Simulation summary

crystal  symmetry  system  observed  method  remark  result
Sr5Ga2Al3Sn  P-6m2  -  -  HLE17  -  density of states within about 0.4 eV of the Fermi energy 0.352 states/eV per atom
Sn5Cd4GeO16  P-1, triclinic  neutral native Sn interstitial (Sn_i), 26-atom cell, μi = μi(pure element)  -  r²SCAN+rVV10  doubtful: it includes the strain energy of another functional's geometry  formation energy E_f 0.52 eV
Rb2MgCdF6  Fm-3m  (110) surface, 11.9 Å film  -  HSE06  -  VBM depth below vacuum 8.34 eV
ZrTi2CrN4  P4/mmm, tetragonal  neutral missing N atom (VN) (next to 4 Ti and 2 Zr), 32 atoms/cell  -  r²SCAN  -  average displacement of first-nearest-neighbor atoms away from the defect site 0.085 Å; maximum change in position of a host atom 0.119 Å
FrKCl2  R-3m  Na substituting for K, 1 in 7  -  r²SCAN+rVV10  -  calculated maximum gap around the Fermi energy 4.976 eV; calculated occupied-unoccupied gap 4.976 eV
Ga4AuPtRh8Fe2  I4/mmm, tetragonal  -  -  HSE12s  doubtful: it relaxed to a cell whose proportions differ from the given one's by over 8%  net spin moment 0.81 μ_B/atom
Cd2BeSeTe2  Imm2, orthorhombic  (010) face, d_slab = 8.5 Å  -  WC  -  VBM depth below vacuum 5.04 eV
Co6MnP4  P-6m2, hexagonal  neutral missing P atom (VP) (6-fold site), 33 atoms/cell  -  r²SCAN+rVV10  -  density of states within about 0.4 eV of the Fermi energy 0.451 states/eV per atom; spin polarization near EF -23.11 %; total spin moment per cell 19.51 μB; maximum local spin moment 3.996 μB
HfPb6O8  Fm-3m, cubic  -  -  SevenNet-0 (machine-learned potential)  -  atomic volume 18.6 Å³/atom
In2Pd2Sc  P-3m1, trigonal  (0001) face, d_slab = 5.5 Å  -  PBEsol  -  specific surface energy 1.06 J m⁻²
Zn5SSe3Te  R3m, rhombohedral  Br substitutional on S (BrS), sublattice concentration 1/4  -  WC  -  calculated maximum gap around the Fermi energy 0.294 eV; calculated occupied-unoccupied gap 0.000 eV
SnPb3Se4  I4/mmm, tetragonal  (100) face, d_slab = 9.1 Å  -  HSE06  -  electron affinity (EA) 3.53 eV
Sn2Ti2Sc2O  I4/mmm, tetragonal  (100) face, d_slab = 10.3 Å  -  LDA  -  density of states within about 0.2 eV of the Fermi energy 1.077 states/eV per atom
In2AsPS6  Imm2, orthorhombic  -  -  mTASK  -  calculated band gap Eg 2.16 eV
SnV3Se8  P-3m1, trigonal  -  -  r²SCAN+D3(BJ)  -  net spin moment 0.27 μ_B/atom
Rh3BSn  P4/mbm, tetragonal  (101) face, d_slab = 10.2 Å  -  r²SCAN+SOC  -  WF 4.38 eV
Cd5Se3Te2  R3m, rhombohedral  -  CdSe0.6Te0.4 (hexagonal, P63mc): band gap = 1.55 eV (film, optical absorption)  HISS  -  calculated band gap Eg 1.30 eV
LuPdAl  P31m  Au substituting for Pd (6-fold site), 1 in 9  -  BLYP  -  density of states within about 0.4 eV of the Fermi energy 0.605 states/eV per atom
TiZr2C  P-6m2, hexagonal  P substitutional on C (PC), sublattice concentration 1/8  -  PBEsol  doubtful: the average over energy may be far from the value at the Fermi level itself, and can even change the other way  density of states within about 0.4 eV of the Fermi energy 0.876 states/eV per atom
InLiRb2F6  Fm-3m, cubic  Tl substitutional on Rb (TlRb), sublattice concentration 1/8  -  r²SCAN  -  calculated maximum gap around the Fermi energy 5.449 eV; calculated occupied-unoccupied gap 5.449 eV
Sn2AlAgBa  C2, monoclinic  -  -  r²SCAN  -  lattice parameter along the a axis 6.809 Å; b 11.66 Å; unit cell dimension c 4.822 Å; ρ 6.254 g/cm³; average nearest-neighbor distance ⟨dNN⟩ 2.929 Å; mean nearest-neighbour (NN) distance of tin for a coordination number of 4 2.885 Å
WTaSSe3  P-3m1, trigonal  neutral Cu interstitial (Cu_i), 36-atom cell, μi = μi(pure element)  -  rVV10  -  formation energy E_f 0.86 eV
BeCN2  I-4m2, tetragonal  (100) face, d_slab = 11.8 Å  -  MGGAC  -  electron affinity (EA) 1.67 eV
PbK2SSe  P2_1/m, monoclinic  (010) face, d_slab = 10.8 Å  -  PBEsol  -  specific surface energy 0.23 J m⁻²